With r2SCAN, we obtain for BaO12W6 (R-3) (temperature: 300, grain: 50) a lattice thermal conductivity along c at 300 K by the Boltzmann equation in r2SCAN of 5.49 W/(m K) and a share of the lattice thermal conductivity in r2SCAN at 300 K that is left in grains of 50 nm of 51 %.
With r2SCAN, we obtain for GaNaP2Si7 (P21/m) (temperature: 300) a lattice thermal conductivity along c at 300 K by the Boltzmann equation in r2SCAN of 2.39 W/(m K).
With r2SCAN, we obtain for SrWO4 (P21/c) (temperature: 300) a lattice thermal conductivity along c at 300 K by the Boltzmann equation in r2SCAN of 0.89 W/(m K). In experiments on SrWO4 (I41/a), the thermal conductivity is 2.948 W/(m K) (along c, 303.15 K, laser flash diffusivity with DSC specific heat).
Calculations on B3 magnesium telluride (temperature: 300) with r2SCAN+rVV10 yield a lattice thermal conductivity along c at 300 K by the Boltzmann equation in r2SCAN of 15.29 W/(m K).
With r2SCAN, we obtain for zinc monosulfide (P42/mnm) (temperature: 300) a lattice thermal conductivity along c at 300 K by the Boltzmann equation in r2SCAN of 20.39 W/(m K). Experiment gives ZnS (F-43m) a thermal conductivity of 27 W/(m K) (300 K).
Calculations on Ir3RhS6 (P-1) (temperature: 300) with r2SCAN yield a lattice thermal conductivity along c at 300 K by the Boltzmann equation in r2SCAN of 23.19 W/(m K).
Calculations on zinc titanium nitride (I-42d) (temperature: 300) with r2SCAN yield a lattice thermal conductivity along c at 300 K by the Boltzmann equation in r2SCAN of 30.10 W/(m K).
With r2SCAN, we obtain for BiCs2LiO3 (P213) (temperature: 300) a lattice thermal conductivity along c at 300 K by the Boltzmann equation in r2SCAN of 0.81 W/(m K).
With r2SCAN, we obtain for Ag2MgSiTe4 (I-42m) (temperature: 300) a lattice thermal conductivity along c at 300 K by the Boltzmann equation in r2SCAN of 0.91 W/(m K).
Calculations on AuGa9HfPt8Ta8 (P31m) (temperature: 300) with r2SCAN yield a lattice thermal conductivity along c at 300 K by the Boltzmann equation in r2SCAN of 19.33 W/(m K).
With r2SCAN+rVV10, we obtain for ordered In0.5Al0.5Sb (I-42d) (temperature: 300) a lattice thermal conductivity along c at 300 K by the Boltzmann equation in r2SCAN of 13.61 W/(m K).
With r2SCAN+rVV10, we obtain for Cd2AsP (P21/c) (temperature: 300) a lattice thermal conductivity along c at 300 K by the Boltzmann equation in r2SCAN of 1.55 W/(m K).